{"compound": "A15 Mo3Si", "space_group": "#223", "method": "DFT (PBEsol)", "ΔEf [eV atom⁻¹]": -0.37, "measured": "formation enthalpy = -125 kJ/mol (give or take 0.016, at 298 K, by combustion calorimetry)"}